BaSc2ZrS4 (space group C2/m), (001) biaxial strain, ε = +1.5%; PBE; volume 23 Å³ per atom
NaMgHI2 (space group P2/m); SevenNet-0+D3(BJ) (machine-learned potential); volume 24 Å³ per atom
Cs2KHoCl6 (space group Fm-3m); PBEsol; volume 34 Å³ per atom
Co2PdNi2 (space group R-3m), (0001) biaxial strain, ε = -1%; PBEsol; volume 11 Å³ per atom
pyrite-type CdSe2; PET-MAD-S 1.6 (machine-learned potential); volume 25 Å³ per atom
Y2InGaS6 (space group P-6m2), under 3 GPa; PET-MAD-S 1.6 (machine-learned potential); volume 23 Å³ per atom
SiGe (space group P-6m2), (10-10) biaxial strain, ε = -0.5%; GFN1-xTB (tight binding); volume 23 Å³ per atom
BaSb2O6 (space group P-31m), (0001) biaxial strain, ε = +1.2%; r²SCAN; volume 16 Å³ per atom; vs experiment: unstrained BaSb2O6 (P-31m): volume 15.59 Å³/atom (294 K, diffraction)
Pt4SiGe3 (space group Pm), -0.5% biaxial strain in the (010) plane; MACE-MPA-0 (machine-learned potential); volume 16 Å³ per atom
La2Rh2Li (space group P4/mbm); RPBE; volume 24 Å³ per atom
Cd2SSe (space group P-4m2), (001) biaxial strain, ε = +4.5%; PBEsol; volume 27 Å³ per atom
Ga3PSb2 (space group I-4m2); r²SCAN; volume 26 Å³ per atom
HfNb2O6 (space group C222); PET-OMat-S (machine-learned potential); volume 24 Å³ per atom
In6N5P (space group P3m1); GFN1-xTB (tight binding); volume 19 Å³ per atom
Bi2S3 (space group Pnma), +2% uniaxial deformation along [010]; PET-MAD-S 1.6+D3(BJ) (machine-learned potential); volume 25 Å³ per atom; vs experiment: unstrained Bi2S3 (Pnma): volume 25.11 Å³/atom (diffraction)
TaNb3Co8 (space group P-4m2); LDA; volume 12 Å³ per atom